{"formula": "trigonal B₃AlN₂Sb₂", "sg": "No. 156", "xc": "DFT-PBE", "electronic density of states near the Fermi level (within about 0.2 eV) [states/eV per atom]": 0.190}
{"formula": "trigonal Hg₆S₅Se", "sg": "No. 156", "xc": "DFT-PBEsol", "Voigt–Reuss–Hill shear modulus [GPa]": 15.27, "Young's modulus (Voigt–Reuss–Hill average) [GPa]": 42.12, "elastic stiffness constant C11 [GPa]": 79.70, "elastic stiffness constant C12 [GPa]": 51.08, "elastic stiffness constant C13 [GPa]": 42.21, "elastic stiffness constant C33 [GPa]": 91.13}
{"formula": "hexagonal boron nitride", "case": "+2% biaxial strain in the (0001) plane", "xc": "DFT-r2SCAN", "remark": "doubtful", "directionally averaged hole effective mass (harmonic mean) [m0]": 1.015}
{"formula": "Cd3MgS2Se2", "sg": "P3m1", "xc": "MACE-MPA-0 (machine-learned potential)", "bulk modulus B_0 [GPa]": 46}
{"formula": "tetragonal Ca₂ZnP₂", "sg": "No. 139", "xc": "PET-OMAD-S (machine-learned potential)", "bulk modulus B_0 [GPa]": 42}
{"formula": "orthorhombic Ga₃Al₃N₄As₂", "sg": "No. 25", "xc": "DFT-r2SCAN", "lattice constant a [Å]": 3.412, "lattice constant b [Å]": 3.463, "c-axis lattice parameter [Å]": 14.36, "density [g/cc]": 4.854, "mean nearest-neighbour distance [Å]": 2.031, "minimum distance from As to its nearest neighbors [Å]": 2.339}
{"formula": "Mg2GeSiO6", "sg": "Cc", "xc": "SevenNet-0 (machine-learned potential)", "bulk modulus B_0 [GPa]": 91}
{"formula": "ZrWN2", "sg": "P4/mmm", "case": "at 1.5 GPa", "xc": "DFT-PBEsol", "lattice constant a [Å]": 3.118, "c-axis lattice parameter [Å]": 4.407, "density [g/cc]": 11.75, "mean nearest-neighbour distance [Å]": 2.203, "minimum distance from W to its nearest neighbors [Å]": 2.203, "longest W bond length in the first coordination shell [Å]": 2.204}
{"formula": "paraelectric hexagonal yttrium manganite", "sg": "No. 194", "case": "+2% biaxial strain in the (10-10) plane, other dimensions held", "xc": "DFT-PBE", "remark": "doubtful: the cells may differ in a second way, such as a distortion that only some of them made, so their differences needn't come from the stated change", "calculated E_gap [eV]": 0.69, "expt.": "unstrained YMnO3 (hexagonal, P63cm): optical gap = 1.28 eV (single crystal, 298 K, absorption edge)"}
{"formula": "monoclinic Ga₃AlAs₄", "sg": "No. 6", "xc": "GFN1-xTB (tight binding)", "volume per atom [Å3/atom]": 23.4}
{"formula": "anti-Ruddlesden-Popper Ca₄Sb₂O", "sg": "No. 139", "case": "+1.6% biaxial strain in the (001) plane, other dimensions held", "xc": "DFT-PBEsol", "remark": "doubtful", "average ε_∞": 9.769, "long-wavelength index of refraction (isotropic average)": 3.126}
{"formula": "tetragonal WGeSi", "sg": "No. 107", "case": "+1.5% biaxial strain in the (001) plane", "xc": "PET-MAD-S 1.6 (machine-learned potential)", "strain energy [meV per atom]": 7.939, "⟨σ_∥⟩ (tension positive) [GPa]": 5.804}
{"formula": "VReSe₂S₂", "case": "free-standing 2D crystal, +0.5% uniaxial strain in its plane, at right angles to a shortest lattice vector", "xc": "DFT-PBEsol", "calculated minimum direct band gap [eV]": 1.174}
{"formula": "monoclinic PtCo₃Ge₂Si₂", "sg": "No. 6", "case": "at 3 GPa", "xc": "PET-MAD-S 1.6 (machine-learned potential)", "volume per atom [Å3/atom]": 12.8}
{"formula": "ScGa2PO7", "sg": "Cm", "case": "-1.5% uniaxial strain along [010]", "xc": "DFT (LDA)", "longest P bond length in the first coordination shell [Å]": 1.559, "average lateral strain [%]": 0.366}
{"formula": "rhombohedral Hg₂SSe", "sg": "No. 160", "xc": "DFT-PBEsol", "Voigt–Reuss–Hill shear modulus [GPa]": 14.80, "Young's modulus (Voigt–Reuss–Hill average) [GPa]": 40.75, "elastic stiffness constant C11 [GPa]": 80.39, "elastic stiffness constant C12 [GPa]": 44.42, "elastic stiffness constant C13 [GPa]": 39.95, "elastic stiffness constant C33 [GPa]": 87.39}
{"formula": "monoclinic SnSi₅C₆", "sg": "No. 8", "case": "+1.5% uniaxial strain along [001]", "xc": "HSE06@PBE", "calculated minimum direct band gap [eV]": 3.322}
{"formula": "CuPt-ordered InGaSb₂", "xc": "DFT-PBEsol", "wavenumber of the lowest-lying optical phonon at the Brillouin zone centre (negative if imaginary) [1/cm]": 33.85}
{"formula": "rhombohedral NaNbO₃ (sodium niobate)", "sg": "No. 161", "case": "+1.6% biaxial strain in the (0001) plane", "xc": "WC", "strain energy [meV per atom]": 4.468, "⟨σ_∥⟩ (tension positive) [GPa]": 3.636}
{"formula": "TaCoRe", "sg": "P3m1", "xc": "DFT-PBE", "volume per atom [Å3/atom]": 14.9}
{"formula": "monoclinic Nb₃Si₄C₅Ge₂", "sg": "No. 8", "xc": "MACE-MPA-0 (machine-learned potential)", "formation energy per atom [eV atom⁻¹]": 0.05}
{"formula": "hexagonal SrAg₅", "sg": "No. 191", "xc": "DFT-PBE", "remark": "doubtful: it includes the strain energy of another functional's geometry", "formation energy per atom [eV atom⁻¹]": -0.17}
{"formula": "trigonal GaAl₂As₃", "sg": "No. 156", "xc": "GW (G₀W₀@PBE)", "calculated E_gap [eV]": 1.45}
{"formula": "CaF2-type nickel disilicide", "case": "+1.2% biaxial strain in the (001) plane", "xc": "DFT-PBE", "volume per atom [Å3/atom]": 13.6, "expt.": "unstrained NiSi2 (Fm-3m): volume = 13.17 Å³/atom (diffraction)"}
{"formula": "monoclinic Cd₄HgS₅", "sg": "No. 8", "xc": "DFT-PBEsol", "directionally averaged hole effective mass (harmonic mean) [m0]": 0.210}
{"formula": "trigonal Al₆P₅N", "sg": "No. 157", "case": "+2.4% biaxial strain in the (0001) plane, other dimensions held", "xc": "DFT-PBE", "strain energy [meV per atom]": 14.53, "⟨σ_∥⟩ (tension positive) [GPa]": 4.859}
{"formula": "VOCl", "sg": "Pmmn", "case": "+2.25% biaxial strain in the (001) plane, other dimensions held", "xc": "rVV10", "wavenumber of the lowest-lying optical phonon at the Brillouin zone centre (negative if imaginary) [1/cm]": -177.2}
{"formula": "orthorhombic LiSe₂NbO₇", "sg": "No. 63", "xc": "DFT (LDA)", "directionally averaged hole effective mass (harmonic mean) [m0]": 1.036}
{"formula": "monoclinic Ga₄AlP₅", "sg": "No. 8", "xc": "DFT-PBE", "lattice constant a [Å]": 12.91, "lattice constant b [Å]": 3.895, "c-axis lattice parameter [Å]": 9.536, "density [g/cc]": 3.666, "mean nearest-neighbour distance [Å]": 2.382, "cell angle beta (conventional cell) [deg]": 119.5}
{"formula": "alpha-silicon nitride", "case": "-1% biaxial strain in the (0001) plane", "xc": "DFT-PBEsol", "conduction-band effective mass [m0]": 0.68, "expt.": "Si3N4 (amorphous): electron mass = 0.5 m_e (film, approximate value)"}
{"formula": "trigonal Ga₈Se₇S", "sg": "No. 156", "xc": "DFT (LDA)", "conduction-band effective mass [m0]": 0.12}
{"formula": "hexagonal LaGa₂", "sg": "No. 191", "case": "+1.5% biaxial strain in the (0001) plane, other dimensions held", "xc": "DFT-PBEsol", "electronic density of states near the Fermi level (within about 0.2 eV) [states/eV per atom]": 0.558, "mean Fermi speed [10⁵ m/s]": 4.559, "strain energy [meV per atom]": 6.445, "⟨σ_∥⟩ (tension positive) [GPa]": 2.929}